Calculated properties

crystal; space group; functional; result; experiment
NaBiWO₄(SO₄); I4̄; r²SCAN; "electron effective mass in the ab plane 1.1 m_0; me* along c 9.4 m_0"; -
SrTiO₃; P2₁/m; r²SCAN; "electron mass parallel to the b-axis 4.4 m_0; electron effective mass me* at 10° from a 7.6 m_0; effective mass of electrons at an angle of 10° to the normal of the ab plane 18 m_0"; SrTiO3 (Pm-3m): electron mass = 1.5 mₑ (a cyclotron mass, at a low temperature, by quantum oscillations, on electron-doped single crystals)
RbSrTiBr₆; Cc; r²SCAN+U+rVV10; "electron effective mass along the a axis 4.9 m_0; electron mass parallel to the b-axis 29 m_0"; -
Rb₃Ac₂PuS₆; C2/m; r²SCAN+rVV10; electron mass parallel to the b-axis 17 m_0; -